- wurtzite ZnSe (space group P6<sub>3</sub>mc): DFT-LDA energy of formation -0.68 eV per atom [experiment: ZnSe (stilleite, F-43m): formation enthalpy = -163 kJ/mol]
- CdZnSi2O6 (space group R3), neutral Si vacancy (site 2 of 2), 40-atom cell: GGA-PBEsol (remark: doubtful) theoretical widest gap near the Fermi level 2.524 eV
- GaAl2P3 (space group I-4m2), (100) surface, 5.8 Å film: HSE06@PBE ionization potential 6.02 eV
- chalcopyrite GaLiSe<sub>2</sub> (110), 10.4 Å film: r²SCAN mean distance to the nearest neighbour 2.399 Å, distance between the film's outermost nuclei 9.018 Å, shortest distance between two atoms 2.254 Å
- AlMnVC (space group P-6m2), Sn<sub>Al</sub> (next to 6 Al and 6 Mn), 25% Sn: RPBE density of states within about 0.4 eV of the Fermi level 0.763 states/eV per atom, spin polarisation near the Fermi level 4.60 %, net spin moment of the cell 5.892 μB, largest spin moment on one atom 1.504 μB
- MoWTa<sub>2</sub>P<sub>4</sub> (space group Amm2), neutral Vac<sub>Ta</sub> (site 2 of 2), 24-atom cell, from the pure elements: SevenNet-l3i5 (machine-learned potential) defect formation energy 2.57 eV
- LiF (space group Fm-3m): GGA-PBE volume 8.4 Å³ per atom [experiment: volume = 8.17 Å³/atom (diffraction)]
- Nb<sub>2</sub>CuKO<sub>6</sub> (space group R32), neutral Vac<sub>O</sub> (3-fold site), 40-atom cell: DFT-LDA net spin moment of the cell 0.000 μB, largest spin moment on one atom 0.000 μB
- MnLi<sub>2</sub>O<sub>2</sub> (space group P-3m1), N<sub>O</sub>, 8.33% N: GGA-PBEsol (remark: doubtful: differences from other cells or methods may come from unequal k-meshes, smearings or other settings) largest spin moment on one atom 3.971 μB
- Ag<sub>2</sub>Sc (110) (space group I4/mmm), 10.1 Å film: GGA-PBE work function 4.01 eV
- AlInSc<sub>2</sub>N<sub>4</sub> (11-20) (space group P3m1), 8.7 Å film: HSEsol theoretical band gap 2.41 eV
- CaBGeP, (100) surface slab, about 8 Å thick (on the ordered crystal's own axes), with Zr for the outermost Ge: DFT-LDA ionization potential 3.43 eV
- SnSiTe (space group P4/nmm), free-standing 2D crystal, 2 layers: r2SCAN+rVV10 density of states within about 0.2 eV of the Fermi level 0.417 states/eV per atom
- MoP (11-20) (space group P-6m2), 9.6 Å film: GGA-PBEsol work function 4.61 eV
- FePtSi2 (space group P21): PET-OMat-S (machine-learned potential) energy of formation -0.43 eV per atom
- Al<sub>3</sub>Ag<sub>2</sub>Co<sub>2</sub> (010) (space group Cm), 7.1 Å film: GGA-PBE density of states within about 0.2 eV of the Fermi level 1.048 states/eV per atom